First-principles data

Q: What does PBEsol give for rhombohedral SrAg<sub>3</sub> in R-3m (remark: without LO-TO splitting)?
A: The highest zone-center phonon frequency is 167 cm⁻¹.

Task: estimate the EV93 result for orthorhombic Hf<sub>5</sub>Cr in Cmmm (on the lattice of Ti5Cr).
Answer: density of states within about 0.2 eV of the Fermi level 1.007 states/eV per atom

Q: What does PET-OMat-S (machine-learned potential) give for HfW3C2N2 in R-3m?
A: The shear modulus (Hill average) is 84.86 GPa, the Young's modulus (Hill average) is 233.5 GPa, the elastic constant C11 is 418.4 GPa, the elastic constant C12 is 294.5 GPa, the elastic constant C13 is 245.0 GPa and the elastic constant C33 is 419.2 GPa.

Task: estimate the r²SCAN result for rhombohedral Hf<sub>2</sub>V<sub>3</sub>Rh in R-3m (+1% biaxial strain in the (0001) plane).
Answer: lattice constant a 5.184 Å, lattice constant c 12.59 Å, density 10.42 g/cm³, mean distance to the nearest neighbour 2.725 Å, shortest distance from Hf to its first shell of neighbours 3.020 Å and longest distance from Hf to its first shell of neighbours 3.172 Å

Q: What does PBEsol give for trigonal NaCrSe<sub>2</sub> in P-3m1 (at 3 GPa)?
A: The volume is 19.3 Å³ per atom.
In the lab, NaCrSe2 (R-3m) at ambient pressure shows a volume of 20.50 Å³/atom (300 K, diffraction).

Q: What does vdW-DF give for orthorhombic MgCd<sub>2</sub>SnO<sub>4</sub> in Imm2 (remark: doubtful: it relaxed to a cell whose proportions differ from the given one's by over 8%)?
A: The calculated smallest direct gap is 1.338 eV.

Q: What does PBEsol give for tetragonal ordered Mg<sub>0.5</sub>Zn<sub>0.5</sub>S in P-4m2 (+0.75% biaxial strain in the (001) plane) (remark: without LO-TO splitting)?
A: The highest zone-center phonon frequency is 348 cm⁻¹.

Q: What does PBEsol give for CoNiCu3 in Imm2 (at 5 GPa)?
A: The net magnetic moment is 0.37 μB per atom.

Q: What does CAM-B3LYP give for monoclinic Cd<sub>3</sub>Hg<sub>4</sub>SSe<sub>6</sub> in Cm?
A: The calculated smallest direct gap is 2.769 eV.

Task: estimate the HSE06 result for cubic SrVO3 in Pm-3m.
Answer: volume 11.0 Å³ per atom
In the lab, it shows a volume of 11.33 Å³/atom (diffraction).

Task: estimate the PET-MAD-S 1.6 (machine-learned potential) result for monoclinic HfTa<sub>3</sub>N<sub>4</sub> in C2/m.
Answer: formation energy -1.19 eV per atom

Task: estimate the MACE-MPA-0 (machine-learned potential) result for orthorhombic Ga<sub>3</sub>PAs<sub>2</sub> in Immm.
Answer: volume 18.2 Å³ per atom

Task: estimate the PBEsol result for tetragonal MgSc<sub>2</sub>Rh in P4/mmm.
Answer: formation energy -0.51 eV per atom

Q: What does PET-MAD-S 1.6 (machine-learned potential) give for monoclinic CdAl<sub>2</sub>O<sub>4</sub> in P2<sub>1</sub>/m (-2% biaxial strain in the (001) plane)?
A: The energy relative to the unstrained cell is 9.011 meV/atom and the mean in-plane stress, positive in tension is -7.457 GPa.

Task: estimate the r²SCAN result for triclinic Sb<sub>4</sub>Te<sub>4</sub>Se<sub>3</sub>S in P1 (-3% uniaxial strain along [010]).
Answer: uniaxial stress, positive in tension -0.912 GPa

Task: estimate the r²SCAN result for tetragonal Sc<sub>4</sub>Pd<sub>4</sub>SnPb in P4/m.
Answer: lattice constant a 7.620 Å, lattice constant c 3.323 Å, density 8.017 g/cm³ and mean distance to the nearest neighbour 2.804 Å

Task: estimate the PET-MAD-S 1.6 (machine-learned potential) result for IrAsTe in Pca21.
Answer: bulk modulus 134 GPa

Q: What does SCAN give for L12 Pt<sub>3</sub>Ag (+0.5% uniaxial strain along [110])?
A: The mean Fermi velocity is 4.192 10⁵ m/s.

Q: What does r²SCAN give for orthorhombic NiRuCu<sub>3</sub> in Imm2 (+1.12% shear strain between [010] and [100])?
A: The density of states within about 0.2 eV of the Fermi level is 0.878 states/eV per atom, the energy relative to the unstrained cell is 0.569 meV/atom and the shear stress is 1.387 GPa.

Q: What does SOGGA give for Hg3Zn5S5Se3 in P3m1 (+1% biaxial strain in the (0001) plane)?
A: The energy relative to the unstrained cell is 1.324 meV/atom and the mean in-plane stress, positive in tension is 1.042 GPa.

Q: What does MACE-MPA-0 (machine-learned potential) give for orthorhombic V<sub>6</sub>MoFe in Cmmm?
A: The shear modulus (Hill average) is 67.00 GPa, the Young's modulus (Hill average) is 182.3 GPa, the energy relative to the P4/mmm structure is -9.51 meV/atom, the Poisson's ratio (Hill average) is 0.360, the longitudinal speed of sound in a polycrystal is 6.562 km/s and the transverse speed of sound in a polycrystal is 3.069 km/s.

Task: estimate the PBEsol result for hexagonal Sc<sub>3</sub>Pd<sub>2</sub>GaSn<sub>3</sub> in P-6.
Answer: calculated band gap 0.00 eV

Task: estimate the vdW-DF-cx result for Mg2Pb in Fm-3m.
Answer: volume 27.3 Å³ per atom
In experiments on it, the volume is 26.38 Å³/atom (293 K, diffraction).

Q: What does rMS-RPBEl give for CuAu-type CuInS<sub>2</sub>?
A: The onset of strong absorption (10 per μm) is 1.700 eV, the reflectance at 589 nm is 24.93 %, the refractive index at 589 nm is 2.750, the extinction coefficient at 589 nm is 0.768, the refractive index at 193 nm is 1.891 and the extinction coefficient at 193 nm is 1.674.
In the lab, CuInS2 (chalcopyrite, I-42d) shows a refractive index of 2.6.